First-principles data

Task: estimate the r2SCANh result for CuZn₂GaSe₄ [Pmn2₁].
Answer: mean atomic volume 22 Å³/atom

Experiment gives MgH2 (P42/mnm) a volume of 10.27 Å³/atom (diffraction).
Q: What does r2SCAN meta-GGA give for rutile-type MgH₂?
A: The mean atomic volume is 10 Å³/atom.

Task: estimate the r2SCAN+rVV10 result for Hf₅Sn₂Te₂Se₁₀ [Pm] (no spin).
Answer: mean atomic volume 28 Å³/atom

Q: What does GGA-PBE give for GdFeSi [P4/nmm]?
A: The mean atomic volume is 18 Å³/atom.

Q: What does r2SCAN meta-GGA give for ZrTaP2 [P63/mmc]?
A: The mean atomic volume is 17 Å³/atom.

Q: What does r2SCAN meta-GGA give for TlMn₃Te₄ [P6₃/mmc]?
A: The mean atomic volume is 27 Å³/atom.

Q: What does r2SCAN+rVV10 give for Y₂SiIBr [P3m1]?
A: The mean atomic volume is 31 Å³/atom.

Q: What does r2SCAN meta-GGA give for Na₇Re₂N₇ [P1]?
A: The mean atomic volume is 17 Å³/atom.

Q: What does r2SCAN meta-GGA give for Mg₄Mn₃Ni₆Sb₇ [R3]?
A: The mean atomic volume is 19 Å³/atom.

When Ba2FeUO6 (Fm-3m) is measured, the volume is 14.61 Å³/atom (diffraction).
Task: estimate the r2SCAN+U result for Ba₂FeUO₆ [I4/mmm].
Answer: mean atomic volume 15 Å³/atom

Q: What does r2SCAN meta-GGA give for AuInPb [P42/mmc]?
A: The mean atomic volume is 26 Å³/atom.

Q: What does r2SCAN meta-GGA give for Sr₅PtPb₂ [Fmmm]?
A: The mean atomic volume is 36 Å³/atom.

In experiments on CrNbF6 (I4/mmm), the volume is 16.22 Å³/atom (293 K, diffraction).
Task: estimate the r2SCAN meta-GGA result for CrNbF6 [I4/mmm].
Answer: mean atomic volume 17 Å³/atom

Task: estimate the r2SCAN0 result for PbCl2-type BaBrCl [Pnma].
Answer: mean atomic volume 34 Å³/atom

Task: estimate the r2SCAN meta-GGA result for YbCo₆Ge₆ [P6/mmm].
Answer: mean atomic volume 13 Å³/atom

As measured, YPtSb (F-43m) has a volume of 23.05 Å³/atom (diffraction).
Q: What does r2SCAN meta-GGA give for YPtSb [P6₃mc]?
A: The mean atomic volume is 22 Å³/atom.

Task: estimate the r2SCAN meta-GGA result for Fe₃CoIr₂Si₂ [P4̄m2].
Answer: mean atomic volume 12 Å³/atom

Q: What does r2SCAN meta-GGA give for Cu₂AlBS₄ [Pc]?
A: The mean atomic volume is 16 Å³/atom.

Q: What does HSE06 hybrid DFT give for FeVO₃ [R3̄]?
A: The mean atomic volume is 10 Å³/atom.

Q: What does r2SCAN meta-GGA give for KLa2MnS5 [I4/mcm]?
A: The mean atomic volume is 25 Å³/atom.

Task: estimate the GGA-PBE result for MgCrN₂ [I4̄2d].
Answer: mean atomic volume 12 Å³/atom

In experiments on NaTaO3 (Pnma), the volume is 12.54 Å³/atom (diffraction).
Q: What does r2SCAN meta-GGA give for NaTaO3 [Fddd]?
A: The mean atomic volume is 13 Å³/atom.

Q: What does HSE06 hybrid DFT give for NaLi₅(CO₃)₃ [C2]?
A: The mean atomic volume is 10 Å³/atom.

As measured, Sb2O3 (Fd-3m) has a volume of 17.17 Å³/atom (diffraction).
Q: What does r2SCAN+rVV10 give for Sb2O3 [P21]?
A: The mean atomic volume is 17 Å³/atom.

Q: What does r2SCAN+rVV10 give for CuVO(PO₄) [Cc]?
A: The mean atomic volume is 11 Å³/atom.

Task: estimate the r2SCAN+U result for MgFeMo2O8 [C2/m].
Answer: mean atomic volume 13 Å³/atom

Task: estimate the r2SCAN+rVV10 result for IrSBr₅ [P1̄].
Answer: mean atomic volume 29 Å³/atom

Q: What does r2SCAN+rVV10 give for ordered LiIn₀.₅Ga₀.₅Te₂ [I4̄]?
A: The mean atomic volume is 31 Å³/atom.

As measured, Li2CrCl4 (C2/c) has a volume of 20.39 Å³/atom (diffraction).
Q: What does r2SCAN+U give for Li2CrCl4 [Imma]?
A: The mean atomic volume is 20 Å³/atom.

Task: estimate the r2SCAN+U result for Ag₂VF₈ [P1̄].
Answer: mean atomic volume 15 Å³/atom

Task: estimate the r2SCAN meta-GGA result for La3Re2N7 [I4/mmm].
Answer: mean atomic volume 13 Å³/atom

In the lab, CdSeO3 (Pnma) shows a volume of 13.43 Å³/atom (298 K, diffraction).
Q: What does r2SCAN meta-GGA give for CdSeO3 [Pnma]?
A: The mean atomic volume is 14 Å³/atom.